{"compound": "BaSrBiI", "space_group": "R3m, no. 160", "method": "r2SCAN+SOC", "ΔE_f [eV per atom]": -1.57}
{"compound": "CuAu-I-type PtMn", "system": "(110) biaxial strain, ε = +2.25%", "method": "r2SCAN meta-GGA", "cell volume per atom [Å³ per atom]": 15.1, "experiment": "unstrained PtMn (P4/mmm): volume = 14.66 Å³/atom (diffraction)"}
{"compound": "Mg2CoPtSb2", "space_group": "P-4m2, no. 115", "method": "r2SCAN meta-GGA", "mass density [g/cm3]": 7.784, "average nearest-neighbor distance [angstrom]": 2.598, "mean separation ⟨d⟩ between cobalt and its 8 closest neighbors [angstrom]": 2.622, "mean separation ⟨d⟩ between platinum and its 8 closest neighbors [angstrom]": 2.713}
{"compound": "ordered Mg0.25Cd0.5Zn0.25S", "space_group": "R3m, no. 160", "method": "MACE-MPA-0 (machine-learned potential)", "K_0 [GPa]": 55}
{"compound": "TaGeAs", "space_group": "P3212, no. 153", "method": "GGA-PBEsol", "ΔE_f [eV per atom]": -0.24}
{"compound": "In4PAsSb2", "space_group": "Cm", "method": "DFT-LDA", "D(E) averaged from about 0.4 eV below to about 0.4 eV above E_F [states/eV per atom]": 0.069}
{"compound": "V2Mo", "space_group": "Fmmm, no. 69", "method": "HSE06 hybrid DFT", "remark": "doubtful: it includes the strain energy of another functional's geometry", "ΔE_f [eV per atom]": -0.08}
{"compound": "chalcopyrite AgInTe2", "system": "under uniaxial strain of +0.75% in the [110] direction", "method": "PET-MAD-S 1.6 (machine-learned potential)", "strain energy per atom [meV per atom]": 0.237, "σ (uniaxial, tension positive) [GPa]": 0.300}